Within PBEsol, orthorhombic Hf2AlSi2 [Immm] (remark: without LO-TO splitting) is found to have a highest optical phonon frequency at Γ of 452 cm-1.
Sc8CN3S3 [R-3m] was studied in r2SCAN+D3(BJ), where its density of states N(E) averaged over approximately EF ± 0.4 eV equals 0.344 states/eV per atom.
Within HSE06, the monoclinic PbSnSTe(010) surface [P2_1/m] (6.5 Å film) is found to have a surface formation energy of 0.3 J/m^2.
Within HSE06, the neutral rhodium self-interstitial (Rh_i) in orthorhombic Ba5Rh2Au [Fmmm] (32-atom cell, from the pure elements) (remark: doubtful: it includes the strain energy of another functional's geometry) is found to have a defect formation energy of 0.3 eV.
Within r2SCAN, a neutral sulfur-site vacancy (V_S) (site 2 of 2) in monoclinic YAgS2 [C2/m] (32-atom cell) is found to have an average outward breathing displacement of the defect's nearest neighbours of -0.283 Å and a max. displacement of host atoms of 0.772 Å.
Within PBEsol, the rhombohedral V2CS(11-20) surface [R-3m] (7.6 Å film) is found to have an avg. NN distance rNN of 2.091 Å, a geometric slab thickness excluding atomic radii of 6.538 Å and a minimum distance between any two atoms of 1.964 Å.
Within r2SCAN, Cu8Ni4In3Sn [I4mm] is found to have a theoretical band-gap energy of 0.0 eV.
Te substituting for S in K2Na2SSe [P4mm] (1 in 4) was studied in LDA (remark: doubtful: it includes the strain energy of another functional's geometry), where its substitution energy E_sub equals 0.9 eV.
Pd substituting for Ni in NiWO4 [P2/c] (25% Pd) was studied in vdW-DF (remark: not the ground state), where its theoretical energy gap between occupied and unoccupied states equals 0.309 eV.
A neutral gold-site vacancy (V_Au) in orthorhombic Ba5Pd2Au [Fmmm] (32-atom cell) was studied in rMGGAC, where its density of states N(E) averaged over approximately EF ± 0.4 eV equals 0.772 states/eV per atom.
A neutral sulfur-site vacancy (V_S) (next to 2 Sn and 1 W) in a sheet of TaW2SnS8 (36-atom cell, from the pure elements) was studied in HSE06 (remark: doubtful: it includes the strain energy of another functional's geometry), where its defect formation energy equals 0.4 eV.
The (100) surface of Mg2LaZn2 [I4/mmm] (4.3 Å film) was studied in HSE12, where its electron work function equals 3.3 eV.
Experimentally, ZrS2 (phase not stated) has a band gap of 1.68 eV (indirect). hexagonal ZrS2 [P6_3mc] was studied in TASK, where its theoretical widest band gap in the vicinity of the Fermi level equals 1.768 eV and its theoretical energy gap between occupied and unoccupied states equals 1.768 eV.
Within PBEsol, the tetragonal Ta2VFe(110) surface [P4/mmm] (6.5 Å film) is found to have a surface formation energy of 2.9 J/m^2.
Within r2SCAN+SOC, a neutral niobium-on-palladium antisite (Nb_Pd) in tetragonal NbPd2Al [P4/mmm] (32-atom cell, from the pure elements) (remark: doubtful: it includes the strain energy of another functional's geometry) is found to have a defect formation energy of 1.6 eV.
the orthorhombic Bi2SSe2(010) surface [Pnma] (4.1 Å film) was studied in PBEsol, where its conduction band minimum below the vacuum level equals 4.6 eV.
Within HSE06, the (10-11) surface of LaYO3 [P6/mmm] (4.0 Å film) is found to have an avg. NN distance rNN of 2.159 Å, a geometric slab thickness excluding atomic radii of 2.509 Å and a minimum distance between any two atoms of 2.136 Å.
Within GAM, a neutral titanium-site vacancy (V_Ti) in cubic Ti3TaN [Pm-3m] (40-atom cell, from the pure elements) (remark: doubtful: it includes the strain energy of another functional's geometry) is found to have a defect formation energy of 5.0 eV.
Ruthenium-site manganese (Mn_Ru) in tetragonal RuSn2 [I4/mcm] (1 in 8) was studied in r2SCAN+rVV10, where its density of states N(E) averaged over approximately EF ± 0.4 eV equals 0.535 states/eV per atom, its spin polarization around the Fermi energy equals -10.57 %, its net magnetic moment of the simulation cell (spin only) equals 4.51 μB and its largest single-site spin moment (m_max) equals 3.931 μB.
The neutral barium self-interstitial (Ba_i) in tetragonal Ba2Au [I4/mmm] (27-atom cell, Ba-rich) was studied in PBEsol, where its defect formation energy equals 2.2 eV.
tetragonal PtNi2Al3 [P4/mmm] was studied in HSE06, where its density of states N(E) averaged over approximately EF ± 0.4 eV equals 0.298 states/eV per atom.
monoclinic SrCaCo4Ga2B2 [C2] was studied in MACE-MPA-0 (machine-learned potential), where its θD from the mean sound velocity equals 351.3 K.
the tetragonal YHfIr2(110) surface [P4/mmm] (4.5 Å film) was studied in LDA, where its electron work function equals 4.0 eV.
Within r2SCAN+rVV10, tellurium-site iodine (I_Te) (site 1 of 4) in trigonal TiMoTe4 [P-3m1] (1 in 24) is found to have a density of states N(E) averaged over approximately EF ± 0.4 eV of 0.332 states/eV per atom.
Within r2SCAN, copper-site silver (Ag_Cu) in hexagonal Hf3Cu2Zn3 [P-62m] (1 in 6) is found to have a substitution energy E_sub of 0.8 eV.
Within HSE06, the (100) surface of Zr4ZnIn [C2/m] (14.6 Å film) is found to have an electron work function of 3.7 eV.
Within rVV10, a sheet of Ga8Te3Se5 [Cm] (1 layer) is found to have a formation energy per atom of -0.4 eV/atom.
Within r2SCAN+D3(BJ), a neutral nitrogen-site vacancy (v_N) (next to 1 S and 1 V) in triclinic VS2N3Cl2 [P-1] (32-atom cell) is found to have an average outward breathing displacement of the defect's nearest neighbours of -0.273 Å and a max. displacement of host atoms of 0.758 Å.
The (010) surface of CoNi2Te2 [Ibam] (10.4 Å film) was studied in PBEsol+DMFT, where its largest long-lived d-shell local moment in the paramagnetic state equals 0.223 μB, its max. d-shell μ_inst equals 1.426 μB and its quasiparticle mass renormalization equals 1.601.
Ga substituting for Au in TiAu4 [C2/m] (1 in 24) was studied in HSE06, where its density of states N(E) averaged over approximately EF ± 0.4 eV equals 0.480 states/eV per atom.
trigonal InGa3Te3Se [P3m1] was studied in r2SCAN+D3(BJ), where its cell parameter a equals 4.057 Å and its lattice parameter c equals 17.05 Å.
Measurements on MoO3 (orthorhombic alpha-MoO3, Pnma) find a band gap of 3.2 eV. Within SG4, beta′-MoO3 (remark: doubtful) is found to have a theoretical widest band gap in the vicinity of the Fermi level of 1.232 eV and a theoretical energy gap between occupied and unoccupied states of 1.232 eV.